{"compound": "NiCo2", "space_group": "Cm", "system": "under uniaxial strain of +3% in the [001] direction, other dimensions fixed", "method": "r2SCAN", "magnetization M [μ_B/atom]": 1.5}
{"compound": "LiMgPdSn-type CoFeRuSi", "method": "revPBE", "magnetization M [μ_B/atom]": 1.1, "observed": "saturation moment per atom = 1.2 μB (5 K, isothermal magnetisation)"}